Computed values

We ran PBEsol+SOC on Rh replacing Be ($\mathrm{Rh_{Be}}$) in zinc-blende beryllium selenide [F$\bar{4}$3m] (1 out of 27) and found that its total magnetic moment per cell is 2.993 μB, its largest on-site spin moment is 1.544 μB and its highest atom-resolved orbital moment m$_L$ in absolute value is 0.180 μB. When Ta substituting for Zr in a sheet of HfZrSnSe6 (1 in 4) is calculated with r2SCAN, the energy of substitution is 1.96 eV. We ran HSE06 on neutral antisite vanadium on the Ti sublattice in VTiTaO$_6$ [P4$_2$nm] (36-atom host supercell) and found that its total magnetic moment per cell is 9 μB and its largest on-site spin moment is 1.636 μB. We ran r2SCAN on a (110) slab of half-Heusler TiIrAs (t$_{film}$ = 4.2 Å) and found that its average distance from each atom to its closest neighbor is 2.387 Å, its separation of the film's two opposite outermost atomic planes is 2.287 Å and its shortest interatomic distance d$_{min}$ is 2.328 Å. When P at the N position (P(N)) in Ti3AuN [Cmcm, orthorhombic] (substitution level 1/6) is calculated with MS0 (remark: doubtful: it includes the strain energy of another functional's geometry), the energy of substitution is 2.79 eV. We ran HSE06 on Mn6N [C2/m] and found that its mean density of states in a window of roughly ±0.4 eV centred on E$_F$ is 0.753 states/eV per atom. We ran r2SCAN on Mg substituting for Zn in SrZnSn [P63/mmc] (1 in 8) and found that its unit-cell edge length a is 4.647 Å, its c lattice constant is 9.169 Å, its average distance from the impurity site to the 3 nearest atoms is 2.741 Å and its change in average atomic volume is 1.302 %. When a (110) slab of MgFeIr$_2$ [Fm$\bar{3}$m] (t$_{film}$ = 6.4 Å) is calculated with HSE06, the mean density of states in a window of roughly ±0.2 eV centred on E$_F$ is 0.452 states/eV per atom, the spin polarisation near the Fermi level is 7.98 % and the largest on-site spin moment is 3.648 μB. When Zn replacing Ga ($\mathrm{Zn_{Ga}}$) (site 1 of 2) in SrGa$_4$O$_7$ [C2/c] (1 out of 8) is calculated with r2SCAN, the calculated maximum bandgap in the neighbourhood of the Fermi energy is 2.675 eV and the calculated energy gap between occupied and unoccupied states is 0.000 eV. We ran PBEsol+DMFT on Ir replacing Ru ($\mathrm{Ir_{Ru}}$) in RuCoNi$_2$Al$_4$ [P4/mmm] (1 out of 4) and found that its maximum long-time d-shell magnetic moment in the paramagnetic phase is 0.323 μB and its instantaneous d-shell moment (maximum over sites) is 1.344 μB. We ran PBEsol+DMFT on a (100) slab of Fe$_6$Ga$_2$Al [C2/m] (t$_{film}$ = 3.9 Å) and found that its calculated band gap is 0.00 eV. We ran PBEsol on S replacing P ($\mathrm{S_{P}}$) in PdWP$_2$ [P6$_3$/mmc] (1 out of 16) and found that its mean density of states in a window of roughly ±0.4 eV centred on E$_F$ is 0.290 states/eV per atom. When V5RuFe4 [P4/mmm] is calculated with PBEsol (remark: without LO-TO splitting), the ω$_{max}$(Γ) is 306 cm-1. We ran r2SCAN on ZrSi$_2$C$_3$ [Cm] and found that its volume is 12.1 Å³/atom. When Zn substituting for Cd (site 2 of 3) in Cd3PCl3 [Pm] (1 in 12) is calculated with MS0 (remark: doubtful: it includes the strain energy of another functional's geometry), the energy of substitution is -0.11 eV. When Fe$_2$AlB$_2$ MAB phase is calculated with PBEsol, the unit-cell edge length a is 2.891 Å, the b-axis lattice constant is 11.00 Å and the c lattice constant is 2.791 Å. When it is measured, a = 2.924, b = 11.033, c = 2.87 Å (polycrystal, on the paper's own axes).